Calculated properties

DFT (LDA) gives a Ge(Si) center in Ta2RuSi2 [C2/m] (sublattice concentration 1/12) (remark: doubtful: it includes the strain energy of another functional's geometry) a substitution energy of 0.8 eV. DFT (PBEsol) predicts that Pb substituting for Mg in MgRh2Pt [P4/mmm] (1 in 8) has a DOS near EF (about ±0.4 eV) of 0.916 states/eV per atom. SCAN+rVV10 predicts that a neutral V(Se) center (site 3 of 3) in CdSe (cadmium(II) selenide) [R3m] (supercell of 42 atoms, under cadmium-rich conditions) (remark: doubtful: it includes the strain energy of another functional's geometry) has a defect formation enthalpy ΔHf of 1.9 eV. DFT (r2SCAN) predicts that the (110) surface of PbBiO2Cl [Cmcm] (5.1 Å film) has a calculated minimum direct band gap of 3.337 eV. In experiments on PbBiO2Cl (Cmcm), the optical gap is 2.45 eV (at an unstated temperature, by diffuse reflectance, on a powder). HISS+SOC gives a (001) film of WMoIrAg (ca. 10 Å thick, in the ordered crystal's own setting, outermost Mo sites occupied by Ru) a calculated band gap Eg of 0.0 eV. DFT (PBEsol) predicts that Sc substituting for Ag in chalcopyrite AgAlS2 [I-42d] (1 in 8) has a substitution energy of -0.2 eV. hybrid DFT (HSE06) predicts that V substituting for Nb in NbGe2 [P3212] (1 in 9) has a DOS near EF (about ±0.4 eV) of 0.298 states/eV per atom. DFT (LDA) gives a neutral V(Si) center (site 2 of 3) in CoSi4 [P3121] (30-atom host supercell) (remark: doubtful: the average over energy may be far from the value at the Fermi level itself, and can even change the other way) a DOS near EF (about ±0.4 eV) of 0.271 states/eV per atom.